TiW2CrN2 (No. 99) | RPA@r²SCAN | formation energy: -0.6 eV per atom
ZrHf2S (Cmcm) | r²SCAN+SOC | formation energy: -0.8 eV per atom
Ta3HgN (No. 63) | SOGGA11 (remark: doubtful: it includes the strain energy of another functional's geometry) | formation energy: -0.5 eV per atom
Pd4S (No. 114) | mBEEF (remark: doubtful: it includes the strain energy of another functional's geometry) | formation energy: -0.2 eV per atom [experimental value: formation enthalpy = -0.143 eV/atom (298 K)]
Ti2MoCo6Ni3 (No. 160) | HSE | formation energy: 0.2 eV per atom
TaV2S4Se2 (P3m1) | r²SCAN+D3(BJ) (remark: doubtful: it includes the strain energy of another functional's geometry) | formation energy: -1.0 eV per atom
Na2MnSiSe4 (No. 81) | r²SCAN | formation energy: -1.0 eV per atom
Sr4SO3 (No. 215) | r²SCAN | formation energy: -2.6 eV per atom
Y2ZnIn (No. 38) | PET-MAD-S 1.6 (machine-learned potential) | formation energy: -0.5 eV per atom
AgNaZn3O4 (No. 8) | DFT-LDA (remark: doubtful: it includes the strain energy of another functional's geometry) | formation energy: -1.5 eV per atom
Fe9O10 (No. 2) | GGA-PBEsol (remark: not the ground state) | formation energy: -1.0 eV per atom
SrNi3O4 (No. 65) | r²SCAN | formation energy: -1.5 eV per atom
Mg2GeO4 (Fd-3m) | r²SCAN | formation energy: -2.6 eV per atom
Pt8Ag (No. 139) | SevenNet-0 (machine-learned potential) | formation energy: 0.1 eV per atom
TiSiP (No. 129) | GAM | formation energy: -0.6 eV per atom
Y2CuAl (No. 123) | DFT-LDA | formation energy: -0.3 eV per atom
Hf4MoGe3 (No. 140) | HSE | formation energy: -0.7 eV per atom
MoRu2Ni (No. 123) | HSE (remark: doubtful: it includes the strain energy of another functional's geometry) | formation energy: 0.0 eV per atom
ordered In0.5Ga0.5BAs2 (No. 1) | r²SCAN | formation energy: 0.0 eV per atom
Ti3Ni2Zn (No. 123) | mBEEF (remark: doubtful: it includes the strain energy of another functional's geometry) | formation energy: -0.3 eV per atom
Ta2MoSi2C5 (P3m1), P3m1 order with 0% unlike pairs | r²SCAN | formation energy: 0.0 eV per atom
Y2TeO6 (No. 121) | DFT-LDA (remark: doubtful: it includes the strain energy of another functional's geometry) | formation energy: -2.7 eV per atom
La4SnSe3 (No. 139) | PET-OMat-S (machine-learned potential) | formation energy: -1.7 eV per atom
CaInI3 (Cmcm) | rVV10 | formation energy: -1.5 eV per atom
Au4Ga3P3 (No. 156) | revTPSS (remark: doubtful: it includes the strain energy of another functional's geometry) | formation energy: 0.1 eV per atom
Ti2Co2Cu2PbAl (No. 115) | SevenNet-l3i5 (machine-learned potential) | formation energy: -0.2 eV per atom
Cu2InSn (No. 38) | GGA-PBEsol | formation energy: 0.0 eV per atom
CO2 (No. 64) | GAM (remark: doubtful: it includes the strain energy of another functional's geometry) | formation energy: -1.3 eV per atom
Pd2In (No. 62) | PET-OMat-S (machine-learned potential) | formation energy: -0.5 eV per atom [experimental value: formation enthalpy = -181.2 kJ/mol (powder, 320 K, liquid-tin solution calorimetry)]
CP2OSe2 (No. 19) | DFT-LDA (remark: doubtful: it includes the strain energy of another functional's geometry) | formation energy: 0.5 eV per atom
CdAl2O4 (No. 160) | r²SCAN | formation energy: -2.6 eV per atom [experimental value: CdAl2O4 (cubic): formation enthalpy = -1916.9 kJ/mol (298 K)]
MnRhAgSn (No. 216) | MS1 | formation energy: -0.2 eV per atom